Crystal	Symmetry	System	experimental value	Theory	Remark	Magnetization M [μB per atom]
CoPd4Ni8	C2/m	-	-	PBEsol	-	0.65
trigonal Mg2NiO3	P-3m1, No. 164	-	-	PBEsol+SOC	-	0.33
monoclinic C16H28CuN2O2	C2/c, No. 15	-	-	HSE06+D3(BJ)	-	0.02
tetragonal CrGeO4	P-42_1m, No. 113	-	-	HSE06	-	0.33
cubic CdFeIr2	Fm-3m, No. 225	-	-	LDA	-	1.05
rhombohedral CsOsBr6	R-3m, No. 166	under 1 GPa	-	N12-SX	-	0.38
FeP	I4/mmm	-	-	rMS-RPBEl	-	0.00
tetragonal Co4Al3Si	P4/mmm, No. 123	under 2.5 GPa	-	HSE06	-	0.19
Nb2Fe3Co	P63/mmc	at 8 GPa	-	PBEsol	-	0.33
monoclinic MgTiVO4	Cm, No. 8	-	-	WC	not the ground state	0.33
orthorhombic Fe2Pd3Pt2Ni	Amm2, No. 38	constrained to the Fe2Co3Pt2Ni lattice	-	PBEsol	-	0.78
RbKMoCl4Br2	C2	-1.2% uniaxial strain along [001]	-	r²SCAN	-	0.22
orthorhombic FePtPd3Cu3	Pmm2, No. 25	-	-	GAM	-	0.52
D022 VPt3	I4/mmm, No. 139	-2% axial strain in the [001] direction	unstrained VPt3 (I4/mmm): saturation moment per atom = 0.025 μB (4.2 K, high-field magnetization to 150 kOe)	r²SCAN	-	0.26
tetragonal Sr2CoPd3Ge4	P-4m2, No. 115	-	-	LDA	-	0.07
Y2CoWO6	R-3	spins alternating (10-11) planes	-	HSE06	-	0.10
trigonal HfV3S5Te3	P3m1, No. 156	-	-	r2SCAN+D3(BJ)	-	0.31
orthorhombic WTi3O8	Immm, No. 71	-	-	HSE06	-	0.17
LaMnNP	P4/nmm	spins ferromagnetic	-	r²SCAN	-	0.47
trigonal HfVSn2S8	P3m1, No. 156	opposite spins on successive (0001) layers	-	rVV10	-	0.00
tetragonal UCu2Si2	P4/nmm, No. 129	-	UCu2Si2 (I4/mmm): saturation moment per atom = 0.31 μB (single crystal, 4.2 K, magnetisation)	HSE06	-	0.43
tetragonal TaCoRh6	P4/mmm, No. 123	-	-	PBEsol	-	0.36
monoclinic Na3Mn2BiO6	C2, No. 5	(001) plane strained biaxially by +2.25%	-	PBEsol+SOC	-	0.00
triclinic C12H12Br2Cl2CuN2	P-1, No. 2	(001) plane strained biaxially by +3%	-	LDA	-	0.03